Calculated properties

Crystal & Symmetry & Method & Remark & Result & experiment \\
\hline
BaMo$_3$Te$_3$ & P6$_3$/m & r²SCAN+rVV10 & - & theoretical density 7.39 g cm⁻³; signed distance to the hull of all other phases (positive above) 52 meV atom⁻¹; E$_{coh}$ per atom 4.69 eV per atom; DOS at E$_F$ 0.42 per eV per atom & - \\
FeAl$_2$B$_2$ & P4/mbm & DFT (r2SCAN) & - & mean atomic volume 9.5 Å3/atom & - \\
LiNiSn & P$\bar{6}$2m & DFT (r2SCAN) & - & theoretical density 6.56 g cm⁻³; E$_{coh}$ per atom 3.34 eV per atom; DOS at E$_F$ 0.463 per eV per atom & - \\
PdPtHg2 & Cmcm & DFT (r2SCAN) & - & magnetization M 0.00 μ_B/atom & - \\
cuprostibite (Cu$_2$Sb) & - & DFT (r2SCAN) & - & theoretical density 8.53 g cm⁻³; E$_{coh}$ per atom 3.41 eV per atom; DOS at E$_F$ 0.272 per eV per atom & density = 8.42 g/cm³ (cuprostibite, calculated from cell, natural mineral, X-ray) \\
Ag$_2$CuPS$_4$ & I$\bar{4}$2m & hybrid DFT (HSE06) & - & calculated bandgap 1.70 eV & - \\
MgO & P6$_3$/mmc & DFT (r2SCAN) & - & calculated lowest direct bandgap 5.39 eV & MgO (Fm-3m): band gap = 7.8 eV \\
Nd$_3$Cu$_3$Sb$_4$ & I$\bar{4}$3d & hybrid DFT (HSE06) & 4f levels left out & calculated lowest direct bandgap 0.55 eV & - \\
ThOs$_2$P$_2$ & P4/nmm & DFT (r2SCAN) & - & theoretical density 13.38 g cm⁻³; signed distance to the hull of all other phases (positive above) 34 meV atom⁻¹; E$_{coh}$ per atom 6.67 eV per atom; DOS at E$_F$ 0.49 per eV per atom & - \\
Li4MgO3 & C2/c & HSEsol & - & calculated bandgap 5.96 eV & - \\
Ca$_3$GeSe$_2$S$_2$ & Pmn2$_1$ & r²SCAN+rVV10 & - & incompressibility 56 GPa & - \\
Rb$_2$Sn$_2$O$_3$ & I2$_1$3 & hybrid DFT (HSE06) & - & calculated bandgap 2.12 eV & - \\